Simulation summary

When BeMgTe₂ (space group I4̄2d) is calculated with HSE06 hybrid DFT, the calculated minimum vertical gap between the valence and conduction bands is 2.86 eV, the calculated band gap with SOC is 2.58 eV, the theoretical density is 4.35 g/cc and the energy relative to the most stable decomposition products is 39 meV/atom.
When PbSrO₃ (space group Imma) is calculated with HSE06 hybrid DFT, the calculated minimum vertical gap between the valence and conduction bands is 1.12 eV. Measurements on PbSrO3 (Pnma) find a band gap of 1.76 eV (optical).
When Er₂Si₂O₇ (space group C2/m) is calculated with HSE06 hybrid DFT (remark: 4f levels left out), the calculated minimum vertical gap between the valence and conduction bands is 6.59 eV and the calculated band gap with SOC is 6.59 eV.
We ran HSE06 hybrid DFT on Lu₂GeO₅ (space group C2/c) and found that its calculated minimum vertical gap between the valence and conduction bands is 5.58 eV and its calculated band gap with SOC is 5.57 eV.
We ran HSE06 hybrid DFT on spinel Al₂CdO₄ and found that its calculated minimum vertical gap between the valence and conduction bands is 4.48 eV and its calculated band gap with SOC is 4.47 eV.
When Ga2AlAsTe3 (space group Cc) is calculated with HSE06 hybrid DFT, the calculated minimum vertical gap between the valence and conduction bands is 1.53 eV and the calculated band gap with SOC is 1.20 eV.
When melilite-type CuSr₂Si₂O₇ is calculated with r2SCAN meta-GGA, the calculated minimum vertical gap between the valence and conduction bands is 1.41 eV.
When Mg4Ti5NbO16 (space group P1) is calculated with r2SCANh, the calculated minimum vertical gap between the valence and conduction bands is 1.33 eV, the theoretical density is 3.96 g/cc and the energy relative to the most stable decomposition products is 61 meV/atom.
We ran HSE06 hybrid DFT on TaScO₄ (space group C2/c) and found that its calculated minimum vertical gap between the valence and conduction bands is 5.55 eV.
When VCu₃Ba₂S₆ (space group C2/c) is calculated with HSE06 hybrid DFT, the calculated minimum vertical gap between the valence and conduction bands is 1.65 eV and the calculated band gap with SOC is 1.55 eV.
We ran HSE06 hybrid DFT on Al₂TeS₅ (space group P1) and found that its calculated minimum vertical gap between the valence and conduction bands is 2.82 eV.
We ran HSE06 hybrid DFT on SrPo (space group Fm-3m) and found that its calculated minimum vertical gap between the valence and conduction bands is 2.40 eV and its calculated band gap with SOC is 1.37 eV.
When CdCu₂GeTeS₃ (space group Cm) is calculated with HSE06 hybrid DFT, the calculated minimum vertical gap between the valence and conduction bands is 1.20 eV and the calculated band gap with SOC is 1.16 eV.
We ran HSE06 hybrid DFT on InNaO₂ (space group R3̄m) and found that its calculated minimum vertical gap between the valence and conduction bands is 3.68 eV, its calculated band gap with SOC is 3.60 eV, its theoretical density is 5.69 g/cc and its energy relative to the most stable decomposition products is -153 meV/atom. Experimentally, it has a band gap of 3.9 eV (powder).
We ran HSE06 hybrid DFT on CsCuO (space group Cmcm) and found that its calculated minimum vertical gap between the valence and conduction bands is 2.47 eV, its calculated band gap with SOC is 2.39 eV, its theoretical density is 4.36 g/cc and its energy relative to the most stable decomposition products is -55 meV/atom.
When TaRhO₄ (space group I4₁md) is calculated with HSE06 hybrid DFT, the calculated minimum vertical gap between the valence and conduction bands is 2.75 eV and the calculated band gap with SOC is 2.72 eV.